L10 FeNi (space group P4/mmm) was studied in WC, where its net magnetic moment μ equals 1.58 μB/atom. In experiments on FeNi (alloy, Fm-3m), the saturation moment per atom is 1.64 μB (magnetic induction).

Within WC, MnNiGe (space group P63/mmc) (spins 90° spiral) is found to have a net magnetic moment μ of 0.00 μB/atom.

Within v2-sregTM, Mn1 O4 Ti1 V1 (space group Cm, monoclinic) is found to have a net magnetic moment μ of 0.38 μB/atom.

Ni2FeGaN (space group P4/mmm) was studied in HSE06, where its net magnetic moment μ equals 0.48 μB/atom.

C₆H₈Cl₆Cu₂N₄ (space group P1̄, triclinic) (biaxially strained by -2.4% in the (001) plane) was studied in SOGGA11 (remark: not the ground state), where its net magnetic moment μ equals 0.08 μB/atom.

Co3 Ni1 Si4 Ta2 (space group C222, orthorhombic) was studied in MS1, where its net magnetic moment μ equals 0.07 μB/atom.

Cr1 Mn2 O6 Zn1 (space group R3, rhombohedral) (ε_biax = +1.5% in the (0001) plane, all other strains zero) was studied in SOGGA11, where its net magnetic moment μ equals 0.40 μB/atom.

Within vdW-DF2, grattarolaite (Fe₃PO₇) (remark: not the ground state) is found to have a net magnetic moment μ of 1.33 μB/atom.

Within HSE06, Pd5 Te1 V1 (space group P4/mmm, tetragonal) (-1.5% axial strain in the [001] direction) is found to have a net magnetic moment μ of 0.00 μB/atom.

Fe1 In1 La2 (space group P4/mmm, tetragonal) was studied in PBEsol, where its net magnetic moment μ equals 0.24 μB/atom.

Rb2VBr5 (space group I4mm) (-2.4% uniaxial strain along [001]) was studied in WC, where its net magnetic moment μ equals 0.25 μB/atom.

Within LDA, Mn1 Ni1 Rh1 Zn1 (space group Pmmm, orthorhombic) is found to have a net magnetic moment μ of 1.03 μB/atom.

Within PBEsol, K2OsBr6 (space group Fm-3m) (-2% uniaxial strain along [111]) is found to have a net magnetic moment μ of 0.22 μB/atom.

Within r2SCAN-L, Co2 P2 Y1 (space group I4/mmm, tetragonal) is found to have a net magnetic moment μ of 0.28 μB/atom.

Co1 Mn3 Sn4 Y2 (space group P4̄m2, tetragonal) was studied in r2SCAN, where its net magnetic moment μ equals 1.31 μB/atom.

Mn1 Ni3 Pt2 (space group Pmmm, orthorhombic) (at a pressure of 12 GPa) was studied in TM, where its net magnetic moment μ equals 0.83 μB/atom.